Computed values

1. C5H10N2Te2 (C2/c), external pressure of 2 GPa: r2SCAN+D3(BJ) lattice parameter a 10.18 angstrom, b-axis lattice constant 9.364 angstrom, lattice parameter c 7.608 angstrom, calculated density 3.236 g/cm³, average nearest-neighbour interatomic distance 1.242 angstrom, minimum first-shell distance around Te 2.223 angstrom
2. CoP2Ru (P2_1/m), uniaxial strain ε = +0.5% along [010]: r2SCAN meta-GGA lattice parameter a 5.189 angstrom, b-axis lattice constant 3.348 angstrom, lattice parameter c 5.786 angstrom, calculated density 7.334 g/cm³, average nearest-neighbour interatomic distance 2.260 angstrom, minimum first-shell distance around Co 2.226 angstrom
3. Sb3S3O2 (I4/mmm), -3% biaxial strain in the (001) plane: r2SCAN+D3(BJ) lattice parameter a 3.705 angstrom, lattice parameter c 42.05 angstrom, calculated density 5.679 g/cm³, average nearest-neighbour interatomic distance 2.307 angstrom, minimum first-shell distance around Sb 2.236 angstrom, maximum first-shell bond length around antimony 2.643 angstrom
4. CoGdPbSi2 (Fmm2): DFT (PBEsol) lattice parameter a 6.045 angstrom, b-axis lattice constant 6.046 angstrom, lattice parameter c 10.07 angstrom, calculated density 8.657 g/cm³, average nearest-neighbour interatomic distance 2.461 angstrom
5. Se2Ti (R-3m): r2SCAN+rVV10 lattice parameter a 3.544 angstrom, lattice parameter c 37.09 angstrom, calculated density 5.081 g/cm³, average nearest-neighbour interatomic distance 2.551 angstrom, shortest distance between titanium and a neighbouring atom 2.550 angstrom; vs lab value: Se2Ti (hexagonal, P-3m1): density = 5.26 g/cm³
6. Ti2Mn2Co2GaAl (P-4m2): DFT (PBEsol) lattice parameter a 4.089 angstrom, lattice parameter c 5.786 angstrom, calculated density 7.213 g/cm³, average nearest-neighbour interatomic distance 2.500 angstrom
7. C13H9NSe (P212121), at 4 GPa: r2SCAN+D3(BJ) lattice parameter a 5.452 angstrom, b-axis lattice constant 8.362 angstrom, lattice parameter c 18.41 angstrom, calculated density 2.044 g/cm³, average nearest-neighbour interatomic distance 1.171 angstrom, minimum first-shell distance around C 1.076 angstrom; vs lab value: C13H9NSe (P212121): a = 5.888, b = 8.761, c = 20.308 Å (163 K, diffraction, on the paper's own axes)
8. Ga5HfMn2 (I4/mmm), ferromagnetic: r2SCAN meta-GGA lattice parameter a 3.940 angstrom, lattice parameter c 15.74 angstrom, calculated density 8.660 g/cm³, average nearest-neighbour interatomic distance 2.631 angstrom